Computed values

Compound & Symmetry & Case & Method & Remark & Result & experiment \\
\hline
tetragonal RhPb$_2$ & I4/mcm & (101) facet, film thickness 6.7 Å & DFT (PBE) & - & mean nearest-neighbour distance 2.784 Å; height difference between the highest and lowest nuclei in the film 5.074 Å; shortest interatomic distance d$_{min}$ 2.715 Å & - \\
MnFePdSi & - & thin film exposing the (110) face, approx. thickness 8 Å, Cu instead of the outermost Fe & RPBE & - & N(E) within ~0.2 eV of E$_F$ 0.477 states/eV per atom; spin polarization near the Fermi level -1.77 %; largest local magnetic moment (spin contribution) 3.891 μB & - \\
hexagonal RbSrCO$_3$F & P$\bar{6}$m2 & (11$\bar{2}$0) facet, film thickness 10.5 Å & r2SCAN meta-GGA & - & calculated E$_g$ 4.3 eV & - \\
rhombohedral TiTaCN & R3m & - & DFT-LDA & - & N(E) within ~0.4 eV of E$_F$ 0.328 states/eV per atom & - \\
orthorhombic GeSe & - & 2D slab, 4-layer & HSE06@PBE & - & IP 4.8 eV & GeSe (orthorhombic (GeS-type, Pnma)): ionisation energy = 5.47 eV (photoemission) \\
monoclinic GeSi$_2$ & C2/m & (100) facet, H-passivated thin film, t = 11.8 Å & MS2 & doubtful: it includes the strain energy of another functional's geometry & surface energy γ relative to the bulk crystal and gas-phase H$_2$ 0.139 J/m² & - \\
Pb3Se2Te & Immm & (001) surface, 13.2 Å film & LAK & - & IP 4.8 eV & - \\
hexagonal WMoS$_2$Te$_2$ & P$\bar{6}$m2 & neutral Te vacancy, 24-atom supercell, referenced to the pure elements & DFT-LDA & doubtful: it includes the strain energy of another functional's geometry & energy of formation 2.0 eV & - \\
trigonal SnSi$_7$ & P3m1 & As on the Si site (site 1 of 7), 1 of 28 replaced & DFT (PBEsol) & - & unit cell dimension a 3.930 Å; c 12.95 Å; average distance from the impurity site to the 4 nearest atoms 2.455 Å; change in average atomic volume 0.412 % & - \\
monoclinic SnGe$_3$Si$_2$N$_8$ & Pm & neutral Sn-on-Si antisite defect (site 2 of 2), cell size N$_{atoms}$ = 42 & HSE03 & - & calculated largest gap near E$_F$ 3.339 eV; calculated HOMO-LUMO gap 3.339 eV & - \\
r-BN & - & 2D slab, 2-layer & DFT-LDA & - & directionally averaged hole effective mass (harmonic mean) 1.331 m_0 & - \\
monoclinic Si$_6$GeC$_2$Sn$_3$ & Cm & - & r2SCAN meta-GGA & - & volumetric mass density 4.588 g/cm³; mean nearest-neighbour distance 2.169 Å; unit cell dimension a 15.94 Å; length of lattice vector b 3.257 Å; c 9.082 Å; conventional unit-cell parameter β 107.5 ° & - \\
trigonal WSiC$_2$ & P3m1 & Sc on the W site (site 1 of 3), 8.33% Sc doping & r2SCAN meta-GGA & - & N(E) within ~0.4 eV of E$_F$ 0.308 states/eV per atom & - \\
As3SbSe3Te3 & P1 & Hf substituting for As (next to 3 Se and 3 Te), 1 in 9 & DFT-LDA & doubtful: it includes the strain energy of another functional's geometry & substitution energy E$_{sub}$ -2.4 eV & - \\
GeSi5N8 & I-4 & neutral N vacancy (next to 3 Si), 28-atom cell & DFT (PBE) & - & total spin magnetic moment of the cell 1 μB; largest local magnetic moment (spin contribution) 0.179 μB & - \\
rhombohedral AlGaMgO$_4$ & R3m & (11$\bar{2}$0) facet, film thickness 7.9 Å & HSEsol & - & calculated E$_g$ 3.9 eV & - \\